At the LAK level, C40 tantalum digermanide (at 10 GPa) shows a mean atomic volume of 15.6 Å³ per atom. In the lab, TaGe2 (P6222) at ambient pressure shows a volume of 15.79 Å³/atom (diffraction).

According to PET-OMAD-S (machine-learned potential), HfTiSn2C4 (space group P3m1) (-3% biaxial strain in the (11-20) plane) has a mean atomic volume of 14.7 Å³ per atom.

At the DFT (PBEsol) level, LaAuAl (space group P-62m) shows a mean atomic volume of 22.5 Å³ per atom.

According to DFT-LDA, PdSe (space group P42/mmc) (at 3 GPa) has a mean atomic volume of 20.2 Å³ per atom. As measured, PdSe (P42/mbc) at ambient pressure has a volume of 19.50 Å³/atom (153 K, diffraction).

At the MACE-MPA-0 (machine-learned potential) level, Pt2AgCu3 (space group P4/mmm) shows a mean atomic volume of 14.2 Å³ per atom.

According to DFT (PBEsol), GeHfO8Sn2 (space group #10) has a mean atomic volume of 11.5 Å³ per atom.

According to PET-OMAD-S (machine-learned potential), ordered Cs0.25K0.75Cl (space group #65) has a mean atomic volume of 33.2 Å³ per atom.

According to r²SCAN+D3(BJ), ordered Hf0.5Ti0.5Se2 (space group #10) ((100) in-plane biaxial strain of +2%) has a mean atomic volume of 24.2 Å³ per atom.

At the TPSS level, Al3P2Sb (space group #156) (-1.6% axial strain in the [11-20] direction) shows a mean atomic volume of 23.3 Å³ per atom.

According to HSE06 hybrid DFT, H2MoSr2 (space group #69) has a mean atomic volume of 24.2 Å³ per atom.

At the r2SCAN meta-GGA level, In3Rh2Sc3 (space group #189) shows a mean atomic volume of 19.7 Å³ per atom.

According to r2SCAN meta-GGA, CdPt2Y2 (space group #12) has a mean atomic volume of 21.7 Å³ per atom.